Relaxed structures from a DFT study of Sr on Nb's site in Nb2O5 (C2/c)

They can include metastable forms and reference structures, such as a clean host or a free molecule. Learned potentials proposed many of the starting structures, and made any amorphous part.

A periodic cell (Nb47O120Sr, atomic moments summing to 0.9 μB), relaxed in r2SCAN:
168
Lattice="-12.7944 0 -0.0595 -3.5454 7.3394 -10.813 -3.5454 -7.3394 -10.813" pbc="T T T"
O -7.681 0.223 -20.204
O -10.339 -0.38 -19.582
O -12.832 0.287 -19.166
O -15.655 -0.286 -18.776
O -11.794 -2.105 -18.266
O -18.171 0.387 -18.232
Nb -12.799 1.311 -17.652
Nb -9.966 -1.159 -17.61
Nb -6.371 -1.118 -17.626
Nb -16.4 1.278 -17.648
O -14.58 1.996 -17.602
O -8.194 -0.46 -17.533
O -17.392 -2.072 -16.974
O -10.994 0.366 -16.954
O -17.375 2.843 -16.939
O -13.522 -0.268 -16.521
O -7.106 -2.71 -16.417
O -7.102 2.187 -16.397
O -10.005 -2.175 -16.061
O -16.352 0.294 -16.085
O -9.943 2.724 -16.055
O -12.51 -2.798 -15.562
O -12.472 2.064 -15.581
O -6.078 -0.356 -15.526
Nb -13.505 -1.212 -14.985
O -8.892 -4.403 -14.866
Nb -10.665 -3.678 -14.903
Nb -7.091 -3.649 -14.881
O -15.278 -1.982 -14.929
Nb -17.061 -1.23 -14.935
O -8.873 0.452 -14.888
Nb -10.654 1.193 -14.938
Nb -7.092 1.191 -14.877
O -15.275 2.896 -14.908
Nb -17.052 3.643 -14.892
Nb -13.491 3.615 -14.929
O -11.684 -0.363 -14.255
O -11.647 4.49 -14.274
O -5.295 -2.79 -14.204
O -5.272 2.095 -14.19
O -14.216 0.297 -13.773
O -14.164 5.137 -13.783
O -7.821 -2.134 -13.718
O -7.79 2.722 -13.698
O -14.301 -4.613 -13.625
O -17.092 -5.136 -13.427
O -10.677 -2.694 -13.363
O -17.044 -0.275 -13.381
O -10.642 2.129 -13.369
O -17.02 4.648 -13.361
O -13.189 -1.979 -12.942
O -13.162 2.773 -12.877
O -6.784 -4.512 -12.801
O -6.759 0.36 -12.825
O -6.763 5.277 -12.812
O -14.859 -5.172 -12.534
Nb -11.42 -6.091 -12.211
Nb -7.858 -6.067 -12.175
O -9.649 -5.329 -12.232
Nb -5.013 -3.668 -12.159
O -15.971 -2.875 -12.206
Nb -7.762 -1.174 -12.167
Nb -11.295 -1.103 -12.229
Nb -14.17 1.251 -12.217
Nb -4.959 1.274 -12.161
O -15.965 1.966 -12.184
Nb -11.331 3.665 -12.205
Nb -7.776 3.729 -12.174
O -9.565 4.433 -12.206
Nb -14.182 6.081 -12.191
O -9.541 -0.397 -12.148
Nb -4.95 6.18 -12.129
Nb -14.136 -3.222 -11.958
O -12.375 0.376 -11.56
O -12.347 5.184 -11.632
O -12.606 -4.573 -11.479
O -5.99 -2.109 -11.496
O -5.995 2.8 -11.501
O -14.937 4.516 -11.102
O -8.529 -2.701 -11.041
O -14.854 -0.359 -11.049
O -8.525 2.179 -11.007
O -8.539 7.081 -11.035
O -11.483 -2.186 -10.76
O -11.351 -7.042 -10.682
O -4.807 -4.697 -10.657
O -4.955 0.275 -10.627
O -11.351 2.709 -10.642
O -4.979 5.144 -10.636
O -13.772 6.775 -10.308
O -7.508 -5.219 -10.205
O -14.013 -2.875 -10.072
O -7.474 -0.35 -10.128
O -13.895 2.057 -10.149
O -7.502 4.536 -10.134
Sr -15.006 -5.938 -9.968
O -10.32 5.337 -9.558
Nb -5.685 -6.238 -9.47
O -10.264 -4.44 -9.507
Nb -8.472 -3.707 -9.51
O -10.306 0.436 -9.488
Nb -12.078 1.21 -9.476
Nb -8.53 1.19 -9.481
Nb -14.933 3.613 -9.516
Nb -5.71 3.63 -9.454
Nb -12.157 6.076 -9.499
Nb -8.577 6.072 -9.495
Nb -12.021 -3.718 -9.442
O -3.906 -1.965 -9.438
Nb -5.689 -1.229 -9.448
Nb -14.978 -1.109 -9.373
O -3.924 2.893 -9.439
O -12.992 -5.173 -8.774
O -6.711 -2.784 -8.821
O -13.104 -0.347 -8.834
O -6.727 2.086 -8.799
O -13.11 4.479 -8.842
O -9.262 -2.141 -8.395
O -2.967 -4.426 -8.292
O -2.892 0.368 -8.291
O -9.259 2.695 -8.299
O -2.816 5.167 -8.317
O -12.029 -2.653 -7.955
O -5.691 -5.143 -7.936
O -5.661 -0.261 -7.909
O -12.079 2.157 -7.926
O -5.695 4.615 -7.922
O -8.231 -4.502 -7.476
O -14.583 -2.019 -7.451
O -8.198 0.347 -7.438
O -14.619 2.809 -7.443
Nb -6.336 -3.657 -6.809
Nb -12.769 -1.163 -6.778
Nb -9.208 -1.241 -6.826
Nb -6.444 1.257 -6.756
Nb -12.816 3.738 -6.8
Nb -9.253 3.72 -6.783
O -11.03 4.455 -6.805
Nb -2.819 -3.609 -6.749
O -4.628 -2.837 -6.685
O -10.977 -0.441 -6.738
Nb -2.878 1.337 -6.676
O -4.648 2.022 -6.736
O -7.418 -2.089 -6.126
O -13.818 0.39 -6.134
O -7.462 2.794 -6.094
O -9.945 -2.764 -5.672
O -3.534 -0.266 -5.592
O -9.987 2.182 -5.576
O -12.799 2.75 -5.259
O -12.778 -2.148 -5.246
O -6.404 0.269 -5.229
O -8.911 -0.414 -4.781
O -2.546 2.102 -4.717
O -2.497 -2.771 -4.635
Nb -7.073 -1.328 -4.087
Nb -9.873 1.07 -4.141
Nb -13.508 1.176 -4.146
O -5.297 -2.003 -4.019
Nb -3.515 -1.245 -4.038
O -11.722 0.497 -4.04
O -1.723 -0.341 -3.369
O -8.254 2.141 -3.416
O -4.263 0.306 -2.91
O -7.155 -0.26 -2.583
O -9.646 0.335 -2.083
O -12.398 -0.426 -1.321
O -2.478 0.365 -0.707

A periodic cell (Nb47O120Sr, charge +2, atomic moments summing to 0.9 μB), relaxed in r2SCAN with forces of up to 0.11 eV/Å left:
168
Lattice="-12.7944 0 -0.0595 -3.5454 7.3394 -10.813 -3.5454 -7.3394 -10.813" pbc="T T T"
O -8.126 -0.634 -20.417
O -10.377 -0.307 -19.577
O -12.86 0.262 -19.172
O -15.667 -0.279 -18.749
O -11.764 -2.088 -18.298
O -18.195 0.381 -18.134
Nb -9.94 -1.166 -17.592
O -8.161 -0.433 -17.601
Nb -16.402 1.276 -17.599
Nb -12.809 1.276 -17.638
O -14.576 1.983 -17.576
Nb -6.367 -1.164 -17.526
O -11.002 0.353 -16.958
O -17.352 -2.079 -16.926
O -17.365 2.858 -16.889
O -13.518 -0.289 -16.498
O -7.111 -2.721 -16.398
O -7.079 2.178 -16.382
O -9.944 -2.168 -16.065
O -9.955 2.691 -16.128
O -16.351 0.275 -16.044
O -12.461 -2.802 -15.58
O -12.475 2.07 -15.594
O -6.072 -0.378 -15.462
Nb -13.46 -1.226 -14.951
O -8.864 -4.417 -14.858
Nb -10.651 -3.691 -14.887
Nb -7.081 -3.67 -14.855
Nb -17.037 -1.251 -14.866
O -8.863 0.456 -14.9
Nb -10.65 1.181 -14.936
Nb -7.086 1.183 -14.855
O -15.297 2.905 -14.895
Nb -17.06 3.643 -14.867
Nb -13.5 3.599 -14.939
O -15.246 -1.981 -14.816
O -11.681 -0.35 -14.266
O -11.676 4.484 -14.294
O -5.265 2.114 -14.168
O -5.266 -2.829 -14.14
O -14.233 -4.515 -13.882
O -14.203 0.315 -13.781
O -14.196 5.139 -13.779
O -7.785 -2.151 -13.691
O -7.767 2.737 -13.684
O -17.026 -5.178 -13.385
O -10.657 -2.699 -13.364
O -10.627 2.162 -13.393
O -17.043 -0.268 -13.333
O -17.034 4.656 -13.282
O -13.145 -2.012 -12.896
O -13.156 2.795 -12.889
O -6.787 -4.566 -12.79
O -6.758 0.385 -12.789
O -6.745 5.32 -12.833
Nb -14.264 -3.466 -12.382
Nb -11.323 -6.3 -12.342
O -9.669 -5.303 -12.253
Nb -7.916 -6.096 -12.248
O -16.061 -2.93 -12.164
Nb -11.342 -1.155 -12.179
Nb -7.783 -1.163 -12.154
O -9.551 -0.428 -12.176
Nb -14.173 1.262 -12.231
O -15.97 1.992 -12.194
Nb -11.33 3.664 -12.2
Nb -7.756 3.753 -12.174
O -9.544 4.431 -12.191
Nb -14.166 6.093 -12.215
Nb -5.033 -3.725 -12.104
Nb -4.954 1.287 -12.127
O -12.364 5.206 -11.66
O -12.606 -4.658 -11.499
O -5.997 -2.173 -11.451
O -12.399 0.37 -11.546
O -5.9 2.932 -11.475
O -13.977 -5.134 -11.31
O -14.918 -0.279 -11.059
O -14.962 4.579 -11.095
O -8.546 -2.697 -11.015
O -8.436 2.206 -10.978
O -8.539 7.102 -11.029
O -11.329 -7.041 -10.679
O -11.392 -2.208 -10.71
O -11.347 2.716 -10.652
O -4.731 -4.882 -10.636
O -4.989 0.309 -10.591
O -4.852 5.671 -10.394
O -13.78 6.789 -10.299
O -7.576 -5.198 -10.178
O -13.913 -2.779 -10.196
O -13.887 2.106 -10.154
O -7.395 4.615 -10.151
O -7.488 -0.361 -10.111
Sr -15.319 -6.25 -9.66
Nb -6.028 -6.092 -9.575
O -10.329 5.319 -9.577
O -10.378 -4.402 -9.514
O -3.918 -1.958 -9.455
Nb -14.922 -1.235 -9.509
O -10.32 0.45 -9.525
Nb -12.124 1.202 -9.475
Nb -8.563 1.165 -9.479
O -3.928 2.982 -9.472
Nb -14.926 3.649 -9.516
Nb -8.616 6.06 -9.487
Nb -12.156 6.159 -9.516
Nb -12.208 -3.687 -9.402
Nb -8.681 -3.573 -9.421
Nb -5.7 -1.251 -9.429
Nb -5.764 3.566 -9.423
O -6.721 -2.814 -8.816
O -13.12 -0.341 -8.838
O -6.69 2.069 -8.762
O -13.079 4.509 -8.85
O -13.078 -5.19 -8.719
O -2.936 -4.376 -8.305
O -9.284 -2.09 -8.326
O -2.846 0.328 -8.31
O -9.213 2.728 -8.336
O -2.757 5.221 -8.293
O -5.626 -5.206 -8.029
O -12.069 -2.666 -7.902
O -5.693 -0.286 -7.88
O -12.065 2.171 -7.937
O -5.692 4.646 -7.949
O -8.222 -4.541 -7.514
O -14.601 2.839 -7.472
O -14.596 -2.015 -7.433
O -8.216 0.379 -7.429
Nb -12.774 3.818 -6.899
Nb -6.376 -3.639 -6.843
Nb -12.848 -1.171 -6.753
O -11.036 -0.4 -6.784
Nb -2.837 1.31 -6.774
O -4.631 2.013 -6.757
Nb -9.203 3.71 -6.792
O -10.991 4.473 -6.806
Nb -2.819 -3.61 -6.732
O -4.646 -2.878 -6.703
Nb -9.29 -1.109 -6.732
Nb -6.397 1.247 -6.72
O -7.419 -2.095 -6.138
O -13.824 0.422 -6.149
O -7.422 2.809 -6.112
O -9.943 2.148 -5.671
O -9.95 -2.72 -5.648
O -3.548 -0.274 -5.635
O -12.732 2.818 -5.293
O -12.806 -2.113 -5.195
O -6.389 0.273 -5.184
O -8.916 -0.364 -4.765
O -2.522 2.117 -4.721
O -2.503 -2.755 -4.622
Nb -7.129 -1.382 -4.189
Nb -13.435 1.385 -4.234
O -5.346 -2.056 -4.097
Nb -3.6 -1.26 -4.112
O -11.735 0.468 -4.106
Nb -9.954 1.215 -4.107
O -1.722 -0.282 -3.457
O -8.154 2.092 -3.421
O -4.315 0.285 -2.976
O -7.075 -0.404 -2.551
O -9.636 0.331 -2.122
Nb -1.407 -0.958 -1.695
O -12.432 -0.372 -1.311
O -2.517 0.383 -0.785

A periodic cell (Nb19O50Sr, charge +3, net moment 2 μB), relaxed in HSE06 with forces of up to 0.17 eV/Å left:
70
Lattice="6.3972 -7.3394 0.0298 -7.8231 -2.4465 5.3619 -4.9713 -7.3394 -5.4214" pbc="T T T"
O -5.841 -8.168 -4.239
Sr -3.879 -6.156 -4.201
Nb -1.156 -13.336 -4.061
Nb -3.65 -10.823 -3.943
O -1.727 -10.157 -3.357
O -1.752 -15.008 -3.303
O -4.196 -9.371 -2.844
O 2.086 -11.742 -2.712
O -0.731 -12.52 -2.554
O -7.096 -10.166 -2.586
O -0.801 -7.593 -2.57
O -3.238 -11.821 -2.059
O 3.266 -9.339 -2.004
O -3.261 -6.955 -1.84
Nb -1.497 -6.023 -1.56
Nb -4.288 -13.307 -1.519
Nb -7.719 -8.784 -1.506
Nb -1.388 -10.897 -1.354
O -6.032 -7.842 -1.41
Nb 2.049 -6.181 -1.392
O 0.325 -5.476 -1.352
O -6.107 -12.94 -1.299
Nb 2.2 -10.856 -1.258
O 0.361 -10.256 -1.237
Nb -4.255 -8.451 -1.202
O -8.827 -12.154 -0.718
O -2.4 -9.389 -0.67
O 3.959 -7.028 -0.665
O -2.616 -14.447 -0.626
O -2.369 -4.407 -0.608
O -3.95 -14.913 -0.442
O -4.971 -10.074 -0.197
O 1.539 -7.642 -0.112
O 1.336 -2.727 -0.131
O -4.863 -5.096 -0.034
O -1.487 -11.986 0.072
O -7.813 -9.569 0.078
O -7.614 -14.778 0.234
O -1.425 -6.858 0.205
O -10.204 -10.365 0.475
O -1.125 -1.759 0.488
O -3.972 -12.558 0.667
O -3.969 -7.686 0.696
O 2.334 -5.156 0.714
O -3.772 -2.733 0.773
O -6.798 -11.771 1.234
Nb -2.003 -8.317 1.166
Nb -5.088 -11.106 1.268
Nb -8.621 -11.046 1.286
O -0.325 -9.246 1.331
O -6.83 -6.784 1.273
Nb 1.44 -8.612 1.413
Nb -5.069 -6.163 1.373
Nb -8.587 -6.005 1.364
O -0.417 -4.291 1.443
Nb -2.284 -4.019 1.36
O -3.128 -10.037 1.871
O -9.487 -7.513 2.127
O -3.129 -5.418 2.135
O 0.731 -6.989 2.431
O -5.716 -9.579 2.473
O -5.616 -4.716 2.589
O -2.155 -7.737 2.872
O -8.488 -5.035 2.869
O -4.65 -2.17 3.327
O -4.671 -7.132 3.416
Nb -2.884 -10.632 3.551
O -1.064 -10.25 4.109
Nb -5.684 -3.663 4.067
Nb -2.912 -6.334 4.161

A periodic cell (Nb19O50Sr, charge +2, net moment 1 μB), relaxed in HSE06:
70
Lattice="6.3972 -7.3394 0.0298 -7.8231 -2.4465 5.3619 -4.9713 -7.3394 -5.4214" pbc="T T T"
O -6.006 -7.943 -4.208
Sr -3.939 -6.255 -4.192
Nb -1.078 -13.433 -4.093
Nb -3.617 -10.858 -3.981
O -1.712 -10.172 -3.371
O -1.864 -14.987 -3.24
O -4.183 -9.415 -2.841
O 2.118 -11.761 -2.738
O -0.677 -12.557 -2.613
O -7.081 -10.129 -2.566
O -0.794 -7.599 -2.57
O -3.207 -11.86 -2.077
O 3.248 -9.349 -1.978
O -3.264 -6.984 -1.84
Nb -4.291 -13.32 -1.52
Nb -7.717 -8.753 -1.494
Nb -1.499 -6.04 -1.519
Nb -1.392 -10.94 -1.37
O -6.032 -7.845 -1.354
Nb 2.064 -6.14 -1.394
O -6.093 -12.888 -1.297
Nb 2.196 -10.882 -1.275
O 0.358 -10.283 -1.26
O 0.313 -5.471 -1.326
Nb -4.253 -8.492 -1.23
O -8.814 -12.121 -0.733
O -2.402 -9.44 -0.67
O 3.911 -6.963 -0.741
O -2.654 -14.458 -0.595
O -2.362 -4.414 -0.616
O -3.997 -14.919 -0.415
O -4.948 -10.078 -0.169
O 1.361 -2.754 -0.157
O 1.522 -7.63 -0.11
O -4.866 -5.11 -0.07
O -1.471 -12.033 0.046
O -7.817 -9.564 0.08
O -7.6 -14.735 0.186
O -1.43 -6.934 0.172
O -1.28 -1.605 0.434
O -10.199 -10.381 0.486
O -3.949 -12.546 0.7
O -3.961 -7.694 0.697
O 2.395 -5.191 0.704
O -3.801 -2.723 0.76
Nb -2.036 -8.381 1.19
O -6.772 -11.751 1.256
Nb -5.052 -11.094 1.312
Nb -8.606 -11.047 1.292
O -0.341 -9.269 1.337
O -6.808 -6.775 1.29
Nb -2.229 -3.919 1.343
Nb 1.423 -8.609 1.399
Nb -5.045 -6.159 1.358
Nb -8.594 -6.037 1.391
O -0.384 -4.31 1.431
O -3.123 -10.051 1.958
O -9.47 -7.539 2.123
O -3.097 -5.331 2.083
O 0.658 -7 2.441
O -5.73 -9.551 2.479
O -5.604 -4.702 2.569
O -2.144 -7.68 2.846
O -8.49 -5.06 2.893
O -4.656 -2.176 3.334
O -4.663 -7.087 3.388
Nb -2.857 -10.683 3.677
O -1.039 -10.237 4.111
Nb -2.89 -6.3 4.139
Nb -5.652 -3.665 4.06

A periodic cell (Nb19O50Sr, charge +1), relaxed in HSE06 with forces of up to 0.19 eV/Å left:
70
Lattice="6.3972 -7.3394 0.0298 -7.8231 -2.4465 5.3619 -4.9713 -7.3394 -5.4214" pbc="T T T"
Nb -0.73 -13.584 -4.102
Nb -3.521 -10.972 -4.098
O -5.64 -7.108 -3.98
O -1.719 -10.156 -3.371
O -1.955 -14.949 -3.289
O 2.03 -11.805 -2.783
O -4.214 -9.483 -2.847
O -0.713 -12.493 -2.56
O -7.168 -10.005 -2.592
O -0.773 -7.593 -2.567
O -3.255 -11.83 -2.095
O 3.206 -9.402 -2.013
O -3.254 -7.022 -1.879
Nb -1.232 -11.053 -1.466
Nb -7.891 -8.541 -1.395
Nb -4.308 -8.484 -1.37
Nb -1.499 -6.108 -1.375
O -5.982 -12.734 -1.294
Nb 2.249 -10.973 -1.306
O -6.113 -7.866 -1.337
Nb 2.106 -6.04 -1.254
O 0.365 -5.444 -1.315
Nb -4.16 -13.074 -1.189
O 0.415 -10.267 -1.222
O -8.768 -11.994 -0.735
O -2.384 -9.462 -0.696
O -2.746 -14.427 -0.611
O 3.925 -7.021 -0.625
O -2.439 -4.54 -0.646
O 1.408 -2.779 -0.224
O -4.884 -10.041 -0.11
O 1.457 -7.588 -0.079
O -4.897 -5.175 -0.124
O -1.535 -12.03 0.022
O -7.672 -14.515 0.13
O -7.859 -9.486 0.096
O -1.412 -7.052 0.141
O -1.465 -2.223 0.109
O -10.215 -10.374 0.491
O -4.072 -12.643 0.689
O -3.879 -7.693 0.723
O 2.393 -5.173 0.664
O -3.941 -2.769 0.739
Sr -11.451 -8.405 0.915
Nb -2.148 -8.769 1.055
O -6.757 -11.654 1.285
Nb -8.625 -11.011 1.301
O -0.374 -9.275 1.341
O -6.693 -6.796 1.346
Nb -5.064 -10.943 1.439
Nb 1.471 -8.647 1.366
Nb -8.475 -6.151 1.36
Nb -4.898 -6.14 1.359
O -0.335 -4.327 1.412
Nb -2.114 -3.731 1.38
O -3.117 -10.056 2.041
O -3.055 -5.279 2.038
O -9.406 -7.564 2.093
O -5.685 -9.494 2.582
O -5.566 -4.689 2.556
O 0.441 -7.148 2.73
O -8.499 -5.041 2.763
O -1.789 -7.627 2.912
O -4.5 -7.076 3.392
O -4.705 -2.126 3.378
O -0.529 -7.846 3.482
Nb -5.675 -3.664 4.045
Nb -2.851 -10.975 4.055
Nb -2.86 -6.119 4.089
O -7.435 -2.973 4.109

A periodic cell (Nb19O50Sr, net moment 1 μB), relaxed in HSE06 with forces of up to 0.45 eV/Å left:
70
Lattice="6.3972 -7.3394 0.0298 -7.8231 -2.4465 5.3619 -4.9713 -7.3394 -5.4214" pbc="T T T"
Nb -3.531 -10.969 -4.088
Nb -0.763 -13.535 -4.043
O -5.679 -7.092 -3.958
O -1.723 -10.15 -3.386
O -1.942 -14.976 -3.296
O -4.212 -9.486 -2.873
O 2.005 -11.781 -2.833
O -7.133 -10.006 -2.626
O -0.77 -7.593 -2.604
O -0.763 -12.457 -2.542
O -3.275 -11.814 -2.08
O 3.193 -9.4 -1.992
O -3.253 -7.018 -1.922
O -4.891 -14.997 -1.591
Nb -1.312 -10.951 -1.395
Nb -7.843 -8.52 -1.399
Nb -4.227 -8.52 -1.355
Nb -1.501 -6.115 -1.398
O -5.974 -12.745 -1.321
Nb 2.225 -10.973 -1.341
O -6.065 -7.91 -1.322
O 0.345 -5.444 -1.317
O 0.394 -10.26 -1.214
Nb 2.104 -6.006 -1.244
Nb -4.151 -13.043 -1.074
O -8.78 -12.026 -0.795
O -2.422 -9.44 -0.708
O -2.452 -4.549 -0.689
O -2.616 -14.361 -0.609
O 3.913 -7.012 -0.642
O -4.925 -5.179 -0.169
O 1.408 -2.775 -0.218
O -4.894 -10.092 -0.122
O 1.443 -7.592 -0.061
O -7.685 -14.525 0.101
O -1.552 -11.984 0.063
O -7.837 -9.512 0.066
O -1.432 -7.064 0.116
O -1.459 -2.215 0.101
O -10.19 -10.38 0.463
O -3.943 -7.697 0.671
O 2.385 -5.189 0.672
O -3.929 -2.808 0.694
O -4.057 -12.628 0.76
Sr -11.473 -8.48 0.962
O -6.75 -11.676 1.291
Nb -8.602 -11.035 1.273
Nb 1.485 -8.701 1.339
Nb -2.155 -8.628 1.279
O -6.692 -6.801 1.341
Nb -4.898 -6.131 1.322
Nb -2.104 -3.722 1.348
O -0.357 -9.234 1.402
Nb -8.453 -6.143 1.381
O -0.332 -4.354 1.386
Nb -5.067 -10.895 1.473
O -3.145 -10.089 2.037
O -3.104 -5.237 1.985
O -9.411 -7.564 2.07
O -5.608 -4.662 2.511
O -5.715 -9.475 2.576
O 0.598 -7.13 2.748
O -2.174 -7.579 2.755
O -8.489 -5.042 2.796
O -4.652 -2.159 3.346
O -4.637 -7.026 3.412
Nb -2.829 -6.168 4.038
Nb -5.653 -3.675 4.023
Nb -2.839 -10.938 4.06
O -1.022 -10.277 4.14

A periodic cell (Nb19O50Sr, charge -1), relaxed in HSE06 with forces of up to 0.29 eV/Å left:
70
Lattice="6.3972 -7.3394 0.0298 -7.8231 -2.4465 5.3619 -4.9713 -7.3394 -5.4214" pbc="T T T"
Nb -3.534 -10.999 -4.086
Nb -0.745 -13.54 -4.047
O -5.65 -7.082 -3.979
O -1.723 -10.152 -3.39
O -1.882 -14.977 -3.286
O -4.207 -9.509 -2.864
O 2.012 -11.785 -2.799
O -7.11 -10.003 -2.621
O -0.765 -7.603 -2.593
O -0.73 -12.458 -2.546
O -3.258 -11.876 -2.12
O 3.191 -9.411 -1.989
O -3.246 -7.018 -1.93
O -4.936 -14.976 -1.353
O -6.032 -12.631 -1.363
Nb -1.334 -10.969 -1.407
Nb -7.843 -8.492 -1.365
Nb -4.219 -8.519 -1.361
Nb -1.502 -6.102 -1.396
Nb 2.2 -10.958 -1.314
O -6.043 -7.911 -1.314
Nb 2.115 -6.03 -1.262
O 0.345 -5.462 -1.32
Nb -4.235 -13.113 -1.155
O 0.371 -10.259 -1.228
O -8.793 -12.038 -0.791
O -2.431 -9.445 -0.709
O 3.919 -7.016 -0.651
O -2.461 -4.551 -0.685
O -2.488 -14.342 -0.6
O 1.415 -2.77 -0.202
O -4.892 -10.095 -0.115
O -4.935 -5.163 -0.147
O 1.442 -7.569 -0.01
O -7.677 -14.515 0.094
O -1.544 -11.96 0.077
O -7.82 -9.525 0.083
O -1.437 -7.075 0.109
O -1.464 -2.216 0.095
O -10.19 -10.375 0.48
O -4.071 -12.687 0.715
O -3.952 -7.694 0.663
O 2.407 -5.191 0.658
O -3.945 -2.765 0.731
Sr -11.458 -8.445 0.939
O -6.745 -11.69 1.294
Nb -8.599 -11.034 1.279
Nb -2.145 -8.629 1.275
Nb -4.898 -6.137 1.334
Nb -5.043 -10.949 1.447
O -0.36 -9.249 1.416
Nb 1.466 -8.644 1.42
O -6.695 -6.796 1.351
Nb -8.463 -6.154 1.351
O -0.343 -4.348 1.362
Nb -2.122 -3.7 1.358
O -3.15 -10.1 2.024
O -3.121 -5.229 1.987
O -9.402 -7.577 2.07
O -5.613 -4.662 2.527
O -5.706 -9.519 2.584
O -2.205 -7.572 2.732
O 0.602 -7.171 2.827
O -8.514 -5.049 2.772
O -4.651 -7.037 3.399
O -4.619 -2.164 3.377
Nb -2.837 -10.948 4.048
Nb -2.804 -6.158 4.032
Nb -5.643 -3.674 4.037
O -1.027 -10.304 4.129

A periodic cell (Nb19O50Sr, charge -2, net moment 1 μB), relaxed in HSE06 with forces of up to 0.12 eV/Å left:
70
Lattice="6.3972 -7.3394 0.0298 -7.8231 -2.4465 5.3619 -4.9713 -7.3394 -5.4214" pbc="T T T"
Sr -3.636 -6.108 -4.245
Nb -0.759 -13.507 -4.061
Nb -3.532 -11.033 -4.058
O -5.703 -7.122 -4.041
O -1.698 -10.155 -3.418
O -1.858 -15.004 -3.326
O -4.192 -9.495 -2.861
O 2.013 -11.744 -2.802
O -7.118 -10.008 -2.628
O -0.765 -7.605 -2.592
O -0.703 -12.49 -2.533
O -3.213 -11.858 -2.107
O 3.186 -9.4 -1.993
O -3.237 -7.019 -1.888
O -6.068 -12.574 -1.41
Nb -1.402 -11.001 -1.407
Nb -7.843 -8.498 -1.378
Nb -1.482 -6.085 -1.375
Nb -4.301 -13.29 -1.25
Nb 2.154 -10.924 -1.307
O 0.336 -10.268 -1.258
Nb -4.224 -8.526 -1.346
O -6.031 -7.907 -1.329
Nb 2.137 -6.046 -1.324
O 0.352 -5.468 -1.327
O -5.026 -14.936 -0.969
O -8.789 -12.011 -0.819
O -2.426 -9.44 -0.691
O 3.916 -7.006 -0.695
O -2.463 -4.549 -0.691
O -2.437 -14.334 -0.637
O -4.937 -5.156 -0.151
O 1.454 -2.773 -0.167
O -4.89 -10.073 -0.12
O 1.454 -7.626 -0.106
O -7.746 -14.474 0.103
O -1.498 -11.941 0.105
O -7.806 -9.525 0.072
O -1.43 -7.069 0.126
O -1.476 -2.215 0.084
O -10.158 -10.39 0.474
O 2.38 -5.233 0.646
O -4.024 -12.655 0.668
O -3.952 -7.686 0.681
O -3.943 -2.766 0.735
O -6.724 -11.69 1.275
Nb -8.577 -11.046 1.286
Nb -2.139 -8.618 1.285
O -6.717 -6.779 1.337
Nb -8.505 -6.144 1.33
Nb -4.925 -6.136 1.332
O -0.355 -4.325 1.342
Nb -2.147 -3.699 1.346
Nb -4.995 -11.012 1.395
O -0.354 -9.218 1.432
Nb 1.464 -8.591 1.39
O -3.138 -10.106 2.009
O -3.13 -5.234 1.977
O -9.393 -7.581 2.082
O -5.681 -9.529 2.546
O 0.727 -6.953 2.523
O -5.61 -4.654 2.526
O -2.198 -7.578 2.756
O -8.533 -5.061 2.766
O -4.664 -7.028 3.372
O -4.64 -2.127 3.381
Nb -2.839 -10.945 4.042
Nb -2.78 -6.128 4.024
Nb -5.631 -3.664 4.04
O -7.423 -2.997 4.086

A periodic cell (Nb19O50Sr, charge -3), relaxed in HSE06 with forces of up to 0.12 eV/Å left:
70
Lattice="6.3972 -7.3394 0.0298 -7.8231 -2.4465 5.3619 -4.9713 -7.3394 -5.4214" pbc="T T T"
Nb -0.774 -13.497 -4.075
O -5.737 -7.147 -4.099
Sr -3.651 -6.222 -4.055
Nb -3.532 -11.053 -4.038
O -1.688 -10.145 -3.433
O -1.83 -15.024 -3.332
O -4.18 -9.456 -2.855
O 2.03 -11.725 -2.773
O -7.117 -10.016 -2.609
O -0.779 -7.596 -2.59
O -0.69 -12.506 -2.535
O -3.188 -11.811 -2.078
O 3.178 -9.384 -1.988
O -3.223 -7.027 -1.789
O -6.076 -12.635 -1.454
Nb -4.335 -13.508 -1.377
Nb -1.459 -11.04 -1.401
Nb -7.824 -8.504 -1.39
Nb 2.143 -6.077 -1.362
Nb 2.106 -10.889 -1.277
O 0.312 -10.26 -1.286
Nb -4.223 -8.552 -1.306
O -6.023 -7.894 -1.326
Nb -1.47 -6.07 -1.33
O 0.357 -5.469 -1.314
O -8.779 -11.985 -0.822
O -2.42 -14.335 -0.675
O -2.428 -9.443 -0.663
O 3.91 -6.996 -0.712
O -2.454 -4.546 -0.676
O -5.022 -14.92 -0.648
O 1.47 -7.661 -0.183
O -4.903 -10.071 -0.12
O -4.936 -5.139 -0.133
O 1.463 -2.755 -0.13
O -7.791 -14.455 0.106
O -1.443 -11.941 0.127
O -7.798 -9.519 0.072
O -1.475 -2.21 0.081
O -1.41 -7.064 0.165
O -10.141 -10.383 0.468
O 2.377 -5.231 0.641
O -3.967 -12.604 0.671
O -3.953 -7.684 0.722
O -3.935 -2.747 0.75
O -6.716 -11.698 1.268
Nb -8.561 -11.047 1.293
Nb -2.136 -8.622 1.305
O -6.742 -6.774 1.323
Nb -8.558 -6.137 1.321
Nb -4.96 -6.143 1.345
O -0.368 -4.29 1.342
Nb -2.181 -3.692 1.35
Nb -4.96 -11.079 1.363
O -0.353 -9.239 1.418
Nb 1.432 -8.511 1.386
O -3.143 -10.111 2.009
O -3.133 -5.237 1.98
O -9.393 -7.583 2.103
O 0.762 -6.921 2.377
O -5.678 -9.521 2.513
O -5.61 -4.666 2.55
O -2.172 -7.605 2.787
O -8.542 -5.068 2.768
O -4.662 -7.027 3.357
O -4.66 -2.112 3.38
Nb -2.847 -10.947 4.043
Nb -2.794 -6.116 4.02
Nb -5.632 -3.643 4.051
O -7.43 -2.996 4.065
